Calculated properties

cubic gallium phosphide(110) surface, film thickness 9.6 Å
functional: HSE06 hybrid DFT
ionization potential: 5.79 eV
experimental value: ionisation energy 6.01 eV ((110) face)

carbon (C) (R3̄m, No. 166), nanosheet, N = 2 layers
functional: DFT-LDA
cleaving energy: 0.20 J/m²

Ca₃Hg₂, thin (100)-oriented layer, thickness ≈ 8 Å
functional: DFT (PBE)
remark: doubtful
D(E) averaged from about 0.2 eV below to about 0.2 eV above E_F: 0.697 states/eV per atom

In2SbAs (P-4m2), neutral As interstitial, 32-atom cell
functional: DFT (PBE)
total magnetic moment per cell: 1.006 μ_B
largest on-site spin moment: 0.131 μ_B

HfTi₂Nb₂C₂N₃ (Imm2, No. 44)
functional: PET-OMat-S (machine-learned potential)
formation energy: -1.17 eV per atom

α-quartz silica(0001) surface (P3₂21, No. 154), film thickness 5.5 Å
functional: HSE06@PBE
ionization potential: 9.70 eV
experimental value: SiO2 (amorphous): ionisation energy 9.4 eV

L12 MnNi₃, Al_Ni defect, 16.7% Al-doped
functional: DFT (PBEsol)
D(E) averaged from about 0.4 eV below to about 0.4 eV above E_F: 0.646 states/eV per atom
near-E_F spin polarization: 3.78 %
total magnetic moment per cell: 9.112 μ_B
largest on-site spin moment: 3.258 μ_B

MgZnSi₂N₄ (Pc, No. 7)
functional: PBE+D2
remark: doubtful: it includes the strain energy of another functional's geometry
enthalpy of mixing ΔH_mix from the Pna21 end members ZnSiN₂ and MgSiN₂: -8.827 meV/atom

GeSi₅(100) surface (Imm2, No. 44), film thickness: 7.8 Å, termination: H
functional: DFT-LDA
remark: doubtful: it includes the strain energy of another functional's geometry
surface energy referenced to the bulk and molecular H₂: 0.141 J/m²

Ni₃IrSi₄ (Pm, No. 6)
functional: SCAN
remark: doubtful: it includes the strain energy of another functional's geometry
formation energy: -0.58 eV per atom

Au3Cu5Sn8 (P2/m), In substituting for Sn (site 3 of 4), 1 in 16
functional: r2SCAN meta-GGA
D(E) averaged from about 0.4 eV below to about 0.4 eV above E_F: 0.325 states/eV per atom

SnPtSSe3 (Pm), neutral Pt-on-Se antisite (site 3 of 6), 24-atom cell
functional: rev-vdW-DF2
remark: doubtful: the reference from which the result counts may be unsound
mean radial shift ⟨Δr⟩ of the defect's first neighbours (negative if inward): -0.177 Å

FeB-type HfSi (Pnma), (100) surface, 3.4 Å film
functional: r2SCAN meta-GGA
work function: 3.09 eV

copper metavanadate (CuV₂O₆) (P1̄, No. 2)
functional: PBEsol+U
calculated E_gap (HOMO-LUMO): 1.695 eV

ordered WS₁.₅Se₀.₅ (P3m1, No. 156), neutral V_S defect (site 3 of 3), 24 atoms/cell
functional: HSE06@PBE
calculated widest band gap in the vicinity of the Fermi level: 0.803 eV
calculated E_gap (HOMO-LUMO): 0.803 eV

ordered W₀.₅Mo₀.₅Se₂ (Pmma, No. 51), nanosheet, N = 4 layers
functional: DFT-LDA
harmonic average of the effective mass of holes over crystal directions: 0.819 mₑ

CoNiB₂ (Amm2, No. 38), C_B defect (next to 2 B), 8.33% C-doped
functional: DFT (PBEsol)
remark: doubtful: the average over energy may be far from the value at the Fermi level itself, and can even change the other way
D(E) averaged from about 0.4 eV below to about 0.4 eV above E_F: 0.464 states/eV per atom

KInTe2 (I4/mcm), (101) surface, 11.1 Å film
functional: MACE-MPA-0 (machine-learned potential)
γ_surf: 0.28 J/m²

In₆P₅As (R3, No. 146)
functional: DFT (PBE)
lattice constant a: 7.330 Å
length of lattice vector c: 20.84 Å
D_calc: 4.719 g/cm³
mean nearest-neighbor separation: 2.586 Å
average distance between In and its 4 nearest neighbours: 2.596 Å

LaSO(110) surface (Cmce, No. 64), film thickness 8.1 Å
functional: DFT (PBE)
CBM depth below vacuum: 1.85 eV

ordered W₀.₅Mo₀.₅S₂ (P3̄m1, No. 164), neutral Wᵢ defect, pure-element reservoirs, 36-atom supercell
functional: r2SCAN+rVV10
remark: doubtful: it includes the strain energy of another functional's geometry
defect formation enthalpy ΔH_f: 5.29 eV

GeTiO₃ (R3̄, No. 148), nanosheet, N = 2 layers
functional: HSE06 hybrid DFT
remark: doubtful: the cells may differ in a second way, such as a distortion that only some of them made, so their differences needn't come from the stated change
CBM depth below vacuum: 3.70 eV

La₅Sn₃ (P6₃/mcm, No. 193)
functional: r2SCAN+SOC
D(E) averaged from about 0.4 eV below to about 0.4 eV above E_F: 0.900 states/eV per atom

TiW2 (C2/m), (100) surface, 7.8 Å film
functional: r2SCAN+SOC
D(E) averaged from about 0.2 eV below to about 0.2 eV above E_F: 1.045 states/eV per atom

Pd₄Al₃Ge (R3, No. 146)
functional: PW91
D(E) averaged from about 0.4 eV below to about 0.4 eV above E_F: 0.206 states/eV per atom

ordered Hf₀.₅Ti₀.₅Si (P2₁/m, No. 11), Sc_Hf defect, ε_biaxial = -0.8%, strain plane (001) in the ordered-cell basis, Sc doping level 25%
functional: DFT (PBEsol)
lattice constant a: 5.057 Å
unit-cell edge length b: 3.655 Å
length of lattice vector c: 6.757 Å
mean dopant-site bond length (CN = 7): 2.687 Å
per-atom volume change ΔV/V_0: 0.539 %

MoGeSi(110) surface (I4mm, No. 107), film thickness 11.5 Å
functional: PBE+D2
work function: 4.18 eV

CaBeTiPb₂ (P4/nmm, No. 129)
functional: DFT (PBE)
average volume per atom: 23.6 A^3/atom

Rb2S, (111) film, about 9 Å thick, with K for the outermost Rb
functional: PBEsol+SOC
CBM depth below vacuum: 1.44 eV

TiBiRu₂O₆ (R3, No. 146)
functional: DFT (PBE)
remark: doubtful: the cell and its end members may not have kept one structure
enthalpy of mixing ΔH_mix from the R3c end members BiRuO₃ and TiRuO₃: 82.63 meV/atom

TaNbC (P3m1), Hf substituting for Nb, 1 in 9
functional: r2SCAN meta-GGA
D(E) averaged from about 0.4 eV below to about 0.4 eV above E_F: 0.340 states/eV per atom

ordered Mg₀.₅Zn₀.₅O(112̄0) surface (R3m, No. 160), film thickness 9.8 Å
functional: DFT (PBE)
γ_surf: 1.09 J/m²